Computed values

1. Sr8MgIn2 [Immm, no. 71], Al_In, 1 in every 6 substituted: MACE-MPA-0 (machine-learned potential) substitutional energy 0.77 eV
2. Cs4SSe [R-3m, no. 166], I_S, 1 in every 4 substituted: DFT-HSE06 (remark: doubtful) calculated maximum gap around the Fermi energy 2.080 eV, total magnetization of the cell 1 μB
3. MnAg3Se4 [I-42m, no. 121]: AM05 (remark: doubtful: it includes the strain energy of another functional's geometry) ΔHf 0.00 eV/atom
4. Mg2MnGaN4 [Pmn21, no. 31], neutral V_N (site 2 of 3), 32-atom supercell: DFT-HSE06 calculated maximum gap around the Fermi energy 0.782 eV, calculated energy of the lowest unoccupied state relative to the highest occupied state 0.782 eV, total magnetization of the cell 9 μB, largest single-site spin moment (m_max) 2.514 μB
5. In2Ga2N3As [Cm, no. 8], (010) surface plane, 8.5 Å thick film: DFT-r2SCAN VBM depth below vacuum 4.93 eV
6. Ru2Ni3Al5 [Cmmm, no. 65], (100) surface plane, 6.1 Å thick film: DFT-r2SCAN mean NN distance 2.485 Å, height difference between the highest and lowest nuclei in the film 4.171 Å, separation of the closest pair of atoms 2.381 Å
7. RhNi4Cu4 [I4/mmm, no. 139], (110) surface plane, 10.7 Å thick film: r2SCAN+rVV10 workfunction 4.83 eV
8. CaZnSe2 [Cmmm, no. 65]: DFT-HSE06 (remark: doubtful) directionally averaged hole effective mass (harmonic mean) 1.546 m0
9. LaTaN2O [Pbcm], (010) surface, 8.4 Å film: DFT-PBEsol calculated band gap 1.79 eV [lab value: bulk LaTaN2O (perovskite): optical gap 2.0 eV (powder, 298 K, diffuse reflectance onset)]
10. Hg4TeSO8 [P2, no. 3]: mBJ directionally averaged hole effective mass (harmonic mean) 0.770 m0
11. MgHfN2 [R-3m, no. 166], (10-10) surface plane, 5.5 Å thick film: HSE03 (remark: doubtful: it includes the strain energy of another functional's geometry) E_surf 3.51 J/m²
12. VCr8 [I4/mmm]: DFT-r2SCAN volume 11.5 Å³ per atom
13. HfZr2PtAu2Al3 [Amm2, no. 38], Cu_Au, 1 in every 8 substituted: DFT-r2SCAN mean density of states in a window of roughly ±0.4 eV centred on EF 0.375 states/eV per atom
14. BiSb3Te6 [P21/m, no. 11], (010) surface plane, 6.4 Å thick film: HISS calculated band gap 0.39 eV [lab value: bulk BiSb3Te6 (alloy, R-3m): band gap 0.17 eV (FTIR absorption edge)]
15. In2AlSb3 [Pmmn, no. 59], neutral F_i, 24-atom supercell: DFT-r2SCAN mean density of states in a window of roughly ±0.4 eV centred on EF 0.317 states/eV per atom
16. W2IrPt [P4/mmm, no. 123], (110) surface plane, 3.9 Å thick film: DFT-HSE06 (remark: doubtful: it includes the strain energy of another functional's geometry) E_surf 3.09 J/m²
17. TlZnCl3 [Cc, no. 9], I_Cl (site 2 of 3), 1 in every 18 substituted: DFT-HSE06 (remark: doubtful: two programs disagree under PBEsol) a 8.573 Å, b-axis length 11.16 Å
18. RbLi2AcBi2 [P-3m1, no. 164], (11-20) surface plane, 4.9 Å thick film: BEEF-vdW conduction band minimum below the vacuum level 2.84 eV
19. CaAu2AgAl2 [P-3m1, no. 164], (11-20) surface plane, 6.6 Å thick film: DFT-PBEsol workfunction 4.21 eV
20. BaIrZnIn [R3m, no. 160], neutral V_Ba, vs. pure elements, 32 atoms/cell: DFT-PBEsol E_f 2.82 eV
21. two-layer pseudowollastonite (CaSiO3) [C2/c], Zr substituting for Ca (site 2 of 2), 1 in 6: DFT-PBEsol total magnetization of the cell 1.938 μB
22. Sc3In2Al3N8 [R3m]: vdW-DF (remark: doubtful: it includes the strain energy of another functional's geometry) ΔHf -1.17 eV/atom
23. Rb2NiBi2 [Cmcm, no. 63]: DFT-r2SCAN largest single-site spin moment (m_max) 0.086 μB
24. Cu2ZrS3, neutral Cu_S (next to 3 Cu and 1 Zr) in a sheet, 36-atom supercell: DFT-HSE06 (remark: doubtful) conduction band minimum below the vacuum level 4.18 eV